Computed values

compound	symmetry	system	method	remark	result	experiment
CaCuF6	R-3	+1.6% biaxial strain in the (0001) plane	DFT-PBEsol	-	lowest optical phonon at the zone centre (negative if imaginary) 99.23 cm⁻¹	-
V₃AlC₂	#194	-	DFT-PBEsol	-	lowest optical phonon at the zone centre (negative if imaginary) 84.58 cm⁻¹; resistivity from phonons at 300 K (in the basal plane) 16.02 μΩ cm; resistivity from phonons at 300 K (along c) 50.73 μΩ cm; electron-phonon coupling constant λ 0.250; electrons' mean free path at 300 K 7.611 nm	-
BaTlO₆I	#149	-	DFT-PBEsol	-	static dielectric constant 12.5	-
Ba₂BiI	#166	-	DFT-PBEsol	-	elastic constant C13 15.67 GPa; elastic constant C33 25.34 GPa; elastic constant C44 15.97 GPa; Poisson's ratio (Hill average) 0.263; longitudinal speed of sound in a polycrystal 2.577 km/s; transverse speed of sound in a polycrystal 1.462 km/s	-
Zr₂Ti₃VO₂	#44	-2.4% uniaxial strain parallel to [010]	DFT-PBEsol	-	density of states within about 0.2 eV of the Fermi level 0.643 states/eV per atom; energy relative to the unstrained cell 6.203 meV/atom; uniaxial stress, positive in tension -5.934 GPa	-
zinc-blende InP	-	(110) in-plane biaxial strain of +1%	DFT-HSE06	-	calculated smallest direct gap 1.214 eV; energy relative to the unstrained cell 2.194 meV/atom; mean in-plane stress, positive in tension 1.357 GPa	unstrained InP (F-43m): band gap 1.35 eV (300 K)
Ca₂MgSe₃	#9	-	rMS-RPBEl	doubtful	hole mass (harmonic mean over directions) 5.793 m_e	-
LiFe2SiP	I4mm	-	r2SCAN+rVV10	-	volume 12.9 Å³ per atom	-
MoAlB₄	#191	-1.6% uniaxial strain parallel to [11̄00]	DFT-PBEsol	-	mean transverse strain 0.310 %	-
Cs3Na3P2	R-3m	-	BLYP	-	volume 42.4 Å³ per atom	-
ordered Sc₀.₂₅In₀.₂₅Al₀.₅N	#12	(100) in-plane biaxial strain of +1.6%	PET-OMat-S (machine-learned potential)	-	mean lattice thermal conductivity at 300 K 7.115 W/(m K); mean lattice thermal conductivity at 300 K with a single isotope of each element 7.118 W/(m K)	-
TiMnTe₄	#164	-	PBEsol+SOC	-	density of states within about 0.2 eV of the Fermi level 0.666 states/eV per atom; largest spin moment on one atom 3.023 μB; largest orbital moment on one atom, in size 0.077 μB	-
ZnGa₂S₄	#12	-	DFT (LDA)	doubtful: it includes the strain energy of another functional's geometry	formation energy -0.75 eV per atom	-
In₂SnBi₂	#12	-	BLYP	doubtful: it includes the strain energy of another functional's geometry	formation energy 0.20 eV per atom	-
NaGaH	#166	-	DFT (LDA)	doubtful: it includes the strain energy of another functional's geometry	formation energy -0.20 eV per atom	-
CsHSe	#11	-	SG4	-	hole mass (harmonic mean over directions) 0.965 m_e	-
YAl₂	#191	-	vdW-DF3-opt2	-	calculated band gap 0.00 eV	YAl2 (Fd-3m): band gap 0 eV (a metal, no gap)
CaZn₂AlSi	#119	-	DFT-r2SCAN	-	volume 18.1 Å³ per atom	-
BaAgGa3	I-4m2	-	DFT-PBEsol	without LO-TO splitting	highest zone-center phonon frequency 176 cm⁻¹	-
SrCdZn	#129	-	PET-OMat-S (machine-learned potential)	doubtful: it relaxed to a cell whose proportions differ from the given one's by over 8%	elastic constant C44 19.04 GPa; Poisson's ratio (Hill average) 0.310; longitudinal speed of sound in a polycrystal 3.047 km/s; transverse speed of sound in a polycrystal 1.599 km/s; elastic Debye temperature 175.5 K	-
ordered Mg₀.₅Cd₀.₅Cu	#225	-	MACE-MPA-0 (machine-learned potential)	without LO-TO splitting	highest zone-center phonon frequency 228 cm⁻¹	-
Pd2PtSn	P4/mmm	-4.5% biaxial strain in the (001) plane	DFT-r2SCAN	without LO-TO splitting	highest zone-center phonon frequency 234 cm⁻¹	-
Mn₃Al₂Sn	#164	-	DFT (LDA)	-	volume 12.9 Å³ per atom	-
SrIrO₆I	#149	-	r2SCAN+rVV10	-	volume 14.1 Å³ per atom	-